DFT results

| crystal | space group | theory | result | measured |
|---|---|---|---|---|
| TiNbVW | F-43m | MACE-MPA-0 (machine-learned potential) | modulus of rigidity (Hill average) 29.96 GPa; VRH Young's modulus 85.04 GPa; second-order elastic constant C11 270.4 GPa; second-order elastic constant C12 128.2 GPa; second-order elastic constant C44 15.29 GPa; Poisson's ratio (Voigt–Reuss–Hill average) 0.419 | - |
| alpha-cristobalite SiO2 | - | DFT-PBEsol | modulus of rigidity (Hill average) 39.80 GPa; VRH Young's modulus 61.47 GPa; second-order elastic constant C11 52.54 GPa; second-order elastic constant C12 3.05 GPa; second-order elastic constant C13 -7.02 GPa | shear modulus 39.1 GPa (low cristobalite), Young's modulus 65.2 GPa (Hill average of Brillouin-scattering elastic constants), C11 59.4 GPa (Brillouin scattering), C12 3.8 GPa (single crystal, Brillouin scattering), C13 -4.4 GPa (Brillouin scattering) |
| tetragonal Ti2PtRhCu2Al2 | #115 | DFT-PBEsol | modulus of rigidity (Hill average) 46.90 GPa; VRH Young's modulus 129.4 GPa; second-order elastic constant C11 276.2 GPa; second-order elastic constant C12 93.44 GPa; second-order elastic constant C13 168.2 GPa; second-order elastic constant C33 203.2 GPa | - |
| monoclinic BaMoO4 | #11 | DFT-r2SCAN | modulus of rigidity (Hill average) 14.76 GPa; VRH Young's modulus 39.13 GPa; total energy with respect to the I41/a structure 56.29 meV/atom; Poisson's ratio (Voigt–Reuss–Hill average) 0.326; polycrystalline longitudinal sound velocity 3.450 km/s | - |
| MgZn4Se5 | R3m | PET-MAD-S 1.6 (machine-learned potential) | modulus of rigidity (Hill average) 26.38 GPa; VRH Young's modulus 68.63 GPa; second-order elastic constant C11 99.16 GPa; second-order elastic constant C12 38.66 GPa; second-order elastic constant C13 33.26 GPa; second-order elastic constant C33 107.7 GPa | - |
| rhombohedral In4Ga3P3As4 | #160 | DFT-PBEsol | modulus of rigidity (Hill average) 33.75 GPa; VRH Young's modulus 86.23 GPa; second-order elastic constant C11 113.5 GPa; second-order elastic constant C12 41.81 GPa; second-order elastic constant C13 35.57 GPa; second-order elastic constant C33 128.3 GPa | - |
| cubic BaPbMo2O6 | #225 | PET-OMat-S (machine-learned potential) | modulus of rigidity (Hill average) 48.69 GPa; VRH Young's modulus 132.0 GPa; highest phonon frequency at q = 0 for the cell used in the calculation 649.7 cm-1; Poisson's ratio (Voigt–Reuss–Hill average) 0.356; polycrystalline longitudinal sound velocity 5.374 km/s; polycrystalline shear wave velocity 2.542 km/s | - |
| MgZn3S2Te2 | R3m | PET-OMat-S (machine-learned potential) | modulus of rigidity (Hill average) 19.37 GPa; VRH Young's modulus 51.08 GPa; second-order elastic constant C11 76.97 GPa; second-order elastic constant C12 30.16 GPa; second-order elastic constant C13 27.73 GPa; second-order elastic constant C33 99.56 GPa | - |
| CsKOsO4 | I-4 | DFT-PBEsol | modulus of rigidity (Hill average) 4.01 GPa; VRH Young's modulus 11.08 GPa; second-order elastic constant C11 27.29 GPa; second-order elastic constant C12 11.76 GPa; second-order elastic constant C13 11.43 GPa | - |
| tetragonal La2YGa | #123 | PET-OMAD-S (machine-learned potential) | modulus of rigidity (Hill average) 24.90 GPa; VRH Young's modulus 63.40 GPa; second-order elastic constant C11 78.68 GPa; second-order elastic constant C12 25.40 GPa; second-order elastic constant C13 32.73 GPa; second-order elastic constant C33 81.14 GPa | - |
| rhombohedral La2RuTe | #166 | DFT-PBEsol | modulus of rigidity (Hill average) 25.96 GPa; VRH Young's modulus 68.61 GPa; second-order elastic constant C11 99.03 GPa; second-order elastic constant C12 42.72 GPa; second-order elastic constant C13 50.11 GPa; second-order elastic constant C33 92.52 GPa | - |
| orthorhombic W3Nb | #25 | SevenNet-0 (machine-learned potential) | modulus of rigidity (Hill average) 74.58 GPa; VRH Young's modulus 206.0 GPa; Poisson's ratio (Voigt–Reuss–Hill average) 0.381; polycrystalline longitudinal sound velocity 4.934 km/s; polycrystalline shear wave velocity 2.163 km/s; Debye temperature from elastic constants 284.0 K | - |
| orthorhombic LaInAlSn | #47 | PET-OMAD-S (machine-learned potential) | modulus of rigidity (Hill average) 27.71 GPa; VRH Young's modulus 72.71 GPa; Poisson's ratio (Voigt–Reuss–Hill average) 0.312; polycrystalline longitudinal sound velocity 3.865 km/s; polycrystalline shear wave velocity 2.020 km/s; Debye temperature from elastic constants 231.9 K | - |
| orthorhombic NiAl | #59 | PET-OMAD-S (machine-learned potential) | modulus of rigidity (Hill average) 64.83 GPa; VRH Young's modulus 169.1 GPa; Poisson's ratio (Voigt–Reuss–Hill average) 0.304; polycrystalline longitudinal sound velocity 6.286 km/s; polycrystalline shear wave velocity 3.336 km/s; Debye temperature from elastic constants 482.0 K | NiAl (Pm-3m): Poisson's ratio 0.31 (single crystal, aggregate average of measured single-crystal constants); NiAl (B2, Pm-3m): Young's modulus 206 GPa; NiAl (Pm-3m): shear modulus 76 GPa |
| Li2HgSiS2Se2 | C2 | PET-OMat-S (machine-learned potential) | modulus of rigidity (Hill average) 17.04 GPa; VRH Young's modulus 44.17 GPa; Poisson's ratio (Voigt–Reuss–Hill average) 0.296; polycrystalline longitudinal sound velocity 3.732 km/s; polycrystalline shear wave velocity 2.007 km/s; Debye temperature from elastic constants 235.3 K | - |
| tetragonal ordered Mg0.2Hg0.4Zn0.4Se | #119 | MACE-MPA-0 (machine-learned potential) | modulus of rigidity (Hill average) 17.24 GPa; VRH Young's modulus 46.02 GPa; second-order elastic constant C11 75.18 GPa; second-order elastic constant C12 23.11 GPa; second-order elastic constant C13 40.01 GPa; second-order elastic constant C33 61.06 GPa | - |